Calculated properties

- WMoSe4, sheet: HSE06@PBE (remark: doubtful: the step to a band edge, which was taken from another method's bands, may not hold here) theoretical bandgap 2.1 eV
- VSnSe$_{4}$ in P3m1, ε$_{biax}$ = -2% in the (0001) plane: PBE+D3(BJ) unit-cell parameter a 3.571 Å, lattice parameter c 12.06 Å, ρ$_{calc}$ 6.053 g/cm^3, mean nearest-neighbour distance 2.596 Å, shortest Se–neighbor distance in the first coordination shell 2.527 Å, longest Se–neighbour distance in the first coordination sphere 2.665 Å
- LaPb2TaO6 in C2/m, +1.2% biaxial strain in the (001) plane: DFT (PBE) orientationally averaged effective hole mass (harmonic average) 0.881 mₑ
- Zr$_{3}$WRu$_{2}$Si$_{3}$ in Amm2: DFT (PBE) average DOS within approximately ±0.2 eV of the Fermi level 0.391 states/eV per atom
- La$_{2}$Au$_{4}$GaSb in R-3m: PW91 average DOS within approximately ±0.2 eV of the Fermi level 0.389 states/eV per atom
- MoFe4BSi in Cmc21: DFT (PBE) formation energy -0.3 eV/atom
- HfTiSi2O8 in I-4m2: DFT (PBEsol) theoretical bandgap 2.6 eV
- CoPb in Pm-3m: DFT (PBEsol) atomic volume 17 Å³ per atom
- Ti$_{3}$NbSi$_{2}$Ge$_{2}$ in Pmmm, at a pressure of 16 GPa: r2SCAN meta-GGA average DOS within approximately ±0.2 eV of the Fermi level 0.515 states/eV per atom
- ScY$_{2}$AlO$_{6}$ in Cm: MACE-MPA-0 (machine-learned potential) G$_{Hill}$ 40.27 GPa, polycrystalline Young's modulus (Hill) 104.4 GPa, polycrystalline Poisson's ratio ν (Hill average) 0.296, longitudinal wave velocity of the polycrystalline aggregate 5.863 km/s, transverse sound velocity v$_{t}$ of the polycrystalline aggregate 3.154 km/s, elastic-constant Debye temperature T$_{D}$ 433.1 K
- Na6S5O in P3: WC atomic volume 22 Å³ per atom
- ZrPtSe$_{4}$ in P2/c: PBE+D3(BJ) shortest Pt–neighbor distance in the first coordination shell 2.525 Å, longest Pt–neighbour distance in the first coordination sphere 2.611 Å
- In$_{3}$Au$_{5}$Se$_{4}$ in C2/m: LAK (remark: doubtful: it includes the strain energy of another functional's geometry) formation energy -0.2 eV/atom
- MnFe$_{2}$Pd in P-6m2, lattice parameters set to MnFe$_{2}$Co values: DFT (PBE) theoretical bandgap 0.0 eV
- InAl$_{2}$Sb$_{3}$ in P3m1: PET-OMAD-S (machine-learned potential) G$_{Hill}$ 25.14 GPa, polycrystalline Young's modulus (Hill) 63.88 GPa, c$_{11}$ 84.21 GPa, c$_{12}$ 27.94 GPa, c$_{13}$ 25.21 GPa, c$_{33}$ 92.61 GPa
- YPbPI2 in P-6m2, no. 187: DFT-LDA (remark: doubtful: it includes the strain energy of another functional's geometry) formation energy -0.6 eV/atom
- Ba$_{2}$SnSi$_{2}$O$_{8}$ in P4bm: HSE06 hybrid DFT theoretical smallest direct gap 4.832 eV
- SnSiGe2 in I-42d, +1.5% biaxial strain in the (001) plane: r2SCAN meta-GGA m$_{e}$* 0.26 mₑ
- Pt$_{2}$Si in Pnma: r2SCAN meta-GGA average DOS within approximately ±0.4 eV of the Fermi level 0.138 states/eV per atom
- VSnS$_{4}$ in C2/m: PBE+D3(BJ) ρ$_{calc}$ 4.225 g/cm^3, mean nearest-neighbour distance 2.407 Å, unit-cell parameter a 12.49 Å, lattice constant b 3.448 Å, lattice parameter c 6.263 Å, angle between the a and c axes of the conventional cell 119.8 deg
- Cd$_{2}$SSe in P-6m2, +2.4% biaxial strain in (0001), no Poisson relaxation: r2SCAN meta-GGA minimum optical phonon frequency ω$_{min}$ at the Γ point (imaginary modes negative) 43.67 cm^-1
- MgFe2O4 in Fd-3m: DFT (PBEsol) (remark: not the ground state) formation energy -1.6 eV/atom [observed: formation enthalpy -1438 kJ/mol (298 K)]
- ScVSe2Te2 in P-6m2, +2% biaxial strain parallel to (0001): rSCAN total magnetic moment per atom 0.2 Bohr magnetons per atom
- HfSnO$_{4}$ in Cmmm, ε$_{biax}$ = -0.8% in the (010) plane: HSE06@PBE theoretical bandgap 4.3 eV
- MnCr2S4 in C2/m: DFT (PBEsol) total magnetic moment per atom 0.2 Bohr magnetons per atom [observed: MnCr2S4 (Fd-3m): saturation moment per atom 0.1757 μB (single crystal, 1.8 K, SQUID magnetometry)]
- ZnMn$_{2}$Se$_{4}$ in Fd-3m: DFT (PBEsol) largest local spin magnetic moment μ$_{spin}$ 3.521 μB
- SmZnSi in P4/nmm: SevenNet-0 (machine-learned potential) atomic volume 20 Å³ per atom
- β-Si$_{3}$N$_{4}$, ε$_{biax}$ = +1% in the (10-10) plane: PBE+D3 theoretical bandgap 4.1 eV [observed: unstrained Si3N4 (amorphous): band gap 5.0 eV (approximate value)]
- rock-salt SnP in Fm-3m: MACE-MPA-0 (machine-learned potential) atomic volume 21 Å³ per atom
- PbCaHf2O6 in P4/mmm, at 3 GPa: DFT (PBEsol) (V − V$_{0}$)/V$_{0}$ -1.600 %
- PbSi3CGe3 in R3m, at 1.5 GPa: r2SCAN meta-GGA unit-cell parameter a 7.577 Å, lattice parameter c 9.515 Å, ρ$_{calc}$ 5.490 g/cm^3, mean nearest-neighbour distance 2.187 Å, shortest Si–neighbor distance in the first coordination shell 2.002 Å, longest Si–neighbour distance in the first coordination sphere 2.002 Å
- RuRhAl2 in Fm-3m, on the lattice of RuCoAl2: DFT (PBEsol) B$_{0}$ 288 GPa